compound; space group; case; functional; remark; cell volume per atom [Å^3/atom]; experiment
BP; P-6m2; -; DFT (LDA); -; 15; BP (F-43m): volume = 11.77 Å³/atom (diffraction)
WSi; P-6m2; -; DFT-PBEsol; -; 15; -
Mg2YCAs; P4mm; -; DFT-PBEsol; doubtful: it relaxed to a cell whose proportions differ from the given one's by over 8%; 18; -
GeSSe; P3m1; -; PET-MAD-S 1.6+D3(BJ) (machine-learned potential); -; 21; -
KLaPbNbO6; F-43m; at 2.5 GPa; MACE-MPA-0 (machine-learned potential); -; 15; -
Ba2NdSbO6; R-3; -3.6% uniaxial strain along [0001]; DFT-PBEsol; doubtful: the cell may not be fully relaxed; 15; unstrained Ba2NdSbO6 (Fm-3m): volume = 15.59 Å³/atom (diffraction)
Sc4InBAs6; P3m1; -; DFT-PBEsol; -; 24; -
Ti5C2N3; R-3m; +1% biaxial strain in the (0001) plane; GFN1-xTB (tight binding); -; 10; -
intermetallic TaZn2; Fd-3m; -; DFT-PBE; -; 15; -
Pt5Si6 (platinum silicide); C2/c; at 6 GPa; MACE-MPA-0 (machine-learned potential); -; 16; -
Co2IrPd2Si5 (cobalt iridium palladium silicide); P4mm; at 6 GPa; MACE-MPA-0 (machine-learned potential); doubtful: it relaxed to a cell whose proportions differ from the given one's by over 8%; 12; -
ZrTi3O8 (zirconium titanium oxide); C222; -; DFT-PBEsol; -; 12; -
WMo2; P-3m1; +1% biaxial strain in the (0001) plane; DFT-r2SCAN; -; 16; -
Ni2GeSi; P2_1/m; -1% uniaxial strain along [010]; SevenNet-0 (machine-learned potential); -; 13; -
InGaN2 (indium gallium nitride); R-3m; -; PET-OMAD-S+D3(BJ) (machine-learned potential); -; 11; -
Al2SeS; P6_3mc; -; PBEsol+D3; -; 23; -
BaAuInAs2 (barium gold indium arsenide); P3m1; -1.5% uniaxial strain along [0001]; optB88-vdW; -; 29; -
Na2GaAlO4 (sodium gallium aluminum oxide); P2/m; at 7.5 GPa; DFT-PBE; -; 10; -
AuGaO2; P4/mmm; -; DFT (LDA); -; 12; -
Bi4PO4I; C2/m; -; DFT-r2SCAN; -; 20; -
Ti8N5 (titanium nitride); P-4m2; +1.5% biaxial strain in the (100) plane; DFT-r2SCAN; -; 12; -
BaCaTi2O6 (barium calcium titanium oxide); P-6m2; -; DFT-PBE; -; 14; -
CoNi3Si8; C2/m; +2% uniaxial strain along [010]; PET-OMat-S (machine-learned potential); -; 13; -
fluorite calcium fluoride; -; -2.4% biaxial strain in the (001) plane; DFT-PBEsol; -; 13; unstrained CaF2 (Fm-3m): volume = 13.50 Å³/atom (100 K, diffraction)
intermetallic MoTi; Pm-3m; -; PET-OMAD-S (machine-learned potential); -; 15; -
CaBeO4 (calcium beryllium oxide); P2_1/c; -; DFT-PBEsol; -; 9; -
NbSi3C2Ge2; Amm2; at 2.5 GPa; DFT-PBEsol; -; 15; -
yttrium nitride; P6_3/mmc; -; r²SCAN+SOC; -; 17; YN (Fm-3m): volume = 14.65 Å³/atom (diffraction)
Ti6CP5; P2/m; -; DFT-PBEsol; -; 14; -
intermetallic AlCu; Pm-3m; -; EAM (force field); -; 11; AlCu (C2/m): volume = 14.03 Å³/atom (diffraction)
HfMoN2 (hafnium molybdenum nitride); P-3m1; +2% biaxial strain in the (11-20) plane; DFT-PBE; -; 11; -
α-SnO; P4/nmm; -; rev-vdW-DF2; -; 18; volume = 17.46 Å³/atom (diffraction)